Computed values

At the HSE06 hybrid DFT level, Pb2Sn2HgS5 (#8) (+1% biaxial strain in the (001) plane) shows a cell length a of 7.434 Å, a cell length b of 4.249 Å, a length of lattice vector c of 16.67 Å, a calculated density of 6.390 g/cm³, a mean nearest-neighbor separation of 2.639 Å and a minimum distance from S to its nearest neighbors of 2.368 Å.

At the DFT (PBEsol) level, Pr2S2Te (#139) shows a formation enthalpy of -1.65 eV/atom.

In the lab, unstrained Pd (Fm-3m) shows a volume of 14.75 Å³/atom (diffraction). At the LAK level, face-centered cubic palladium (+0.75% biaxial strain in the (111) plane) shows a volume of 16.5 Å^3/atom.

According to MS0, Ga4PBi3 (#160) has an average DOS within approximately ±0.2 eV of the Fermi level of 0.106 states/eV per atom.

According to r2SCAN meta-GGA, BaMgZn2 (R3m) (+2% uniaxial strain along [0001], other dimensions held) has a mean nearest-neighbor separation of 2.886 Å, a minimum distance from Zn to its nearest neighbors of 2.599 Å and a largest Zn–ligand distance in the first coordination shell of 2.798 Å.

According to HSEsol, Ta4Fe2NiPdSn4 (I-4) has a theoretical minimum direct energy gap of 1.454 eV and a directional harmonic mean hole mass ⟨1/mh*⟩⁻¹ of 1.286 m_e.

At the PET-OMAD-S (machine-learned potential) level, LuHgSn2 (#129) shows a C44 of 26.31 GPa, a Poisson's ratio (Voigt–Reuss–Hill average) of 0.324, a polycrystalline longitudinal sound velocity of 3.030 km s⁻¹, a shear sound speed (polycrystalline) of 1.545 km s⁻¹ and a Debye temperature from elastic wave velocities of 180.2 K.

According to DFT-LDA, Sc2CoGaGe (C2/m) has an average DOS within approximately ±0.2 eV of the Fermi level of 0.698 states/eV per atom.

According to SevenNet-0 (machine-learned potential), Sc3MoCo4 (#123) has a C44 of 34.70 GPa, a Poisson's ratio (Voigt–Reuss–Hill average) of 0.423, a polycrystalline longitudinal sound velocity of 5.109 km s⁻¹, a shear sound speed (polycrystalline) of 1.869 km s⁻¹ and a Debye temperature from elastic wave velocities of 257.1 K.

According to GLLB-SC, Ca3MgZn2N2As2 (#6) has a directional harmonic mean hole mass ⟨1/mh*⟩⁻¹ of 0.222 m_e.

At the MS0 level, VTiMoS6 (#156) (on the lattice of WTiMoS6) shows a theoretical electronic band gap of 0.00 eV.

According to rev-vdW-DF2, SbSe2 (#12) (+3% biaxial strain in the (001) plane) has an E(ε) − E(0) of 6.671 meV per atom and a mean biaxial stress (tension positive) of 1.211 GPa.

At the r2SCAN+D3(BJ) level, In3CuO (P4/mbm) shows a formation enthalpy of -0.14 eV/atom.

According to MACE-MPA-0 (machine-learned potential), SrRuN3 (#63) (remark: without LO-TO splitting) has a highest phonon wavenumber at q = 0 (without LO–TO splitting) of 1228 cm-1.

According to rSCAN, Fe3N2 (#139) (no spin) has an average DOS within approximately ±0.4 eV of the Fermi level of 1.466 states/eV per atom.

At the SCAN+rVV10 level, SnGaSiN3 (#9) shows a median photon energy of the optical transitions of 5.774 eV.

At the HISS level, Hf2NbTl (#63) shows an average DOS within approximately ±0.2 eV of the Fermi level of 0.675 states/eV per atom.

At the PET-OMat-S (machine-learned potential) level, CsNa2AsSe4 (#121) shows a volume of 33.5 Å^3/atom.

In experiments on unstrained MnCo2Ge (L21 Heusler, Fm-3m), the band gap is 0 eV (metallic, no gap). At the HISS level, Heusler MnCo2Ge (-2% biaxial strain in the (111) plane) shows a theoretical electronic band gap of 0.00 eV.

According to PET-OMAD-S (machine-learned potential), Ga4Al3InAs6Bi2 (#8) has a volume of 25.5 Å^3/atom.

At the mBEEF level, SnHgSe2 (#156) (remark: doubtful: it includes the strain energy of another functional's geometry) shows a formation enthalpy of -0.17 eV/atom.

At the r2SCAN meta-GGA level, Bi3Se3O (#176) shows a formation enthalpy of -0.53 eV/atom.

According to r2SCAN+D3(BJ), PO2 (#14) has an electron effective mass m* of 1.17 m_e.

At the DFT (PBEsol) level, WCoFe6 (#69) (remark: doubtful) shows a volume of 10.8 Å^3/atom.

At the HSE06 hybrid DFT level, LuZrFeGe2 (#12) shows a formation enthalpy of -0.45 eV/atom.

At the DFT-LDA level, Sc6Bi2P (P-62m) shows a theoretical electronic band gap of 0.00 eV.

According to DFT (PBEsol), Y2GaInN4 (#65) (on the lattice of Y2ScInN4) has a theoretical electronic band gap of 0.00 eV.

At the r2SCAN meta-GGA level, Zn2Hg2STe3 (#160) shows a theoretical electronic band gap of 0.00 eV.

According to evGW0@r2SCAN, C3H5AuClN (#11) (at 2 GPa) has a theoretical electronic band gap of 5.42 eV.

When CS2 (Cmce) at ambient pressure is measured, the highest zone-centre phonon is 1530 cm⁻¹ (ATR infrared). At the r2SCAN+rVV10 level, carbon disulfide (#136) (at 0.5 GPa) (remark: without LO-TO splitting) shows a highest phonon wavenumber at q = 0 (without LO–TO splitting) of 1537 cm-1.

At the vdW-DF3-opt1 level, Nb2WSi3C6 (#156) shows an average DOS within approximately ±0.4 eV of the Fermi level of 0.294 states/eV per atom.

According to HSE06 hybrid DFT, Zr2WAl2 (#127) has a formation enthalpy of -0.26 eV/atom.